crystal & symmetry & theory & result & lab value \\
\hline
La$_4$Os$_6$O$_{19}$ & I23, No. 197 & DFT-PBEsol & density ρ 9.05 g/cm^3; energy relative to competing phases -17 meV per atom; DOS(E$_F$) 0.51 per eV per atom & - \\
Rb$_2$AsS$_3$ & C2/m, No. 12 & r²SCAN+rVV10 & density ρ 2.83 g/cm^3; energy relative to competing phases 48 meV per atom; cohesive energy (E$_{coh}$) 3.25 eV atom⁻¹ & - \\
La$_3$RhPd & R3, No. 146 & DFT (r2SCAN) & density ρ 7.61 g/cm^3; energy relative to competing phases 25 meV per atom; cohesive energy (E$_{coh}$) 4.95 eV atom⁻¹; DOS(E$_F$) 0.93 per eV per atom & - \\
Bi$_2$OSe$_2$ & P4/nmm, No. 129 & r²SCAN+rVV10 & density ρ 8.22 g/cm^3; energy relative to competing phases 31 meV per atom; cohesive energy (E$_{coh}$) 3.39 eV atom⁻¹ & - \\
spinel ZnCr$_2$Se$_4$ & - & DFT (r2SCAN) & density ρ 5.51 g/cm^3; energy relative to competing phases -30 meV per atom; cohesive energy (E$_{coh}$) 3.52 eV atom⁻¹ & density = 5.49 g/cm³ (spinel, pycnometric) \\
Sc$_6$GeS$_4$ & Cmcm, No. 63 & DFT (r2SCAN) & density ρ 3.79 g/cm^3; energy relative to competing phases 14 meV per atom; cohesive energy (E$_{coh}$) 5.38 eV atom⁻¹; DOS(E$_F$) 0.48 per eV per atom & - \\
La$_2$O$_3$ & R-3, No. 148 & DFT (r2SCAN) & density ρ 5.86 g/cm^3; cohesive energy (E$_{coh}$) 6.93 eV atom⁻¹ & La2O3 (P-3m1): density = 6.51 g/cm³ (approximate), cohesive energy = 7.03 eV per atom (with the zero-point motion left in, extrapolated to 0 K, from enthalpies of formation and atomisation) \\
Ca$_3$V$_2$Si$_4$O$_{14}$ & C2/c, No. 15 & r²SCAN+U & density ρ 3.43 g/cm^3; energy relative to competing phases 44 meV per atom & - \\
HfTe & Pnma, No. 62 & DFT (r2SCAN) & density ρ 10.58 g/cm^3; energy relative to competing phases 57 meV per atom; DOS(E$_F$) 0.33 per eV per atom & - \\
Ti$_6$MoCo$_5$ & Immm, No. 71 & DFT (r2SCAN) & density ρ 6.86 g/cm^3; energy relative to competing phases 10 meV per atom; cohesive energy (E$_{coh}$) 5.13 eV atom⁻¹; DOS(E$_F$) 0.50 per eV per atom & - \\
pseudobrookite-type CoTi$_2$O$_5$ & - & r²SCAN+U & density ρ 4.24 g/cm^3; energy relative to competing phases -5 meV per atom & - \\
SrAuP & P6$_3$/mmc, No. 194 & DFT (r2SCAN) & density ρ 7.54 g/cm^3; energy relative to competing phases -105 meV per atom; cohesive energy (E$_{coh}$) 3.91 eV atom⁻¹; DOS(E$_F$) 0.04 per eV per atom & - \\
Bi$_2$Sn$_3$Te$_6$ & R-3m, No. 166 & r²SCAN+rVV10 & density ρ 7.00 g/cm^3; energy relative to competing phases 3 meV per atom; cohesive energy (E$_{coh}$) 3.05 eV atom⁻¹ & - \\
TaCo$_4$Al$_3$ & I4/mmm, No. 139 & DFT (r2SCAN) & density ρ 8.47 g/cm^3; energy relative to competing phases 26 meV per atom; cohesive energy (E$_{coh}$) 5.20 eV atom⁻¹; DOS(E$_F$) 0.25 per eV per atom & - \\
AgCd$_2$GaTe$_4$ & I-42m, No. 121 & r²SCAN+rVV10 & density ρ 5.86 g/cm^3; energy relative to competing phases 6 meV per atom; cohesive energy (E$_{coh}$) 2.76 eV atom⁻¹ & - \\
SrCaSi & Pnma, No. 62 & DFT (r2SCAN) & density ρ 2.85 g/cm^3; energy relative to competing phases -20 meV per atom; cohesive energy (E$_{coh}$) 3.40 eV atom⁻¹ & - \\